{"compound": "PZO (PbZrO3)", "space_group": "Pm-3m", "system": "at 5 GPa", "method": "DFT (PBE)", "softest optical mode frequency at q = 0 (negative if unstable) [cm⁻¹]": -129.8}
{"compound": "Ru2LaKO6", "space_group": "P4/mmm", "system": "(100) biaxial strain, ε = -2%", "method": "DFT (PBEsol)", "average DOS within approximately ±0.2 eV of the Fermi level [states/eV per atom]": 0.576, "strain energy per atom [meV atom⁻¹]": 12.33, "avg. in-plane stress (+ = tension) [GPa]": -8.880}
{"compound": "TaTiO4", "space_group": "Cmmm", "system": "(100) biaxial strain, ε = -1%", "method": "DFT (PBEsol)", "average volume per atom [Å³ per atom]": 10.9}
{"compound": "InGa2P3", "space_group": "P3m1", "method": "DFT (PBEsol)", "remark": "doubtful", "mean high-frequency relative permittivity": 11.14, "static refractive index n(0) averaged over directions": 3.338}
{"compound": "Ni", "space_group": "Fm-3m", "method": "DFT (LDA)", "elastic constant C12 [GPa]": 205.0, "elastic constant C44 [GPa]": 153.4, "largest on-site spin moment [μ_B]": 0.601, "ν (Hill average)": 0.307, "speed of sound (longitudinal, polycrystalline) [km s⁻¹]": 6.417, "polycrystalline shear wave velocity [km s⁻¹]": 3.387, "measured": "C12 = 153 GPa (fcc), C44 = 124.7 GPa (cubic, single crystal, 298 K), ordered moment = 0.62 μB (for Ni, neutron scattering), Poisson's ratio = 0.3 (fcc, 298 K), longitudinal speed of sound = 5700 m/s (293 K), transverse speed of sound = 3 km/s (polycrystal, 295 K)"}
{"compound": "MoWSe4", "system": "ultrathin sheet, biaxial in-plane strain ε = +2%", "method": "hybrid DFT (HSE06)", "EA [eV]": 3.99}
{"compound": "SnMnSe3", "space_group": "R3", "system": "FM spin arrangement", "method": "hybrid DFT (HSE06)", "largest on-site spin moment [μ_B]": 4.388}
{"compound": "MoWO6", "system": "ultrathin sheet, biaxial in-plane strain ε = +1.5%", "method": "hybrid DFT (HSE06)", "calculated smallest direct gap [eV]": 1.763}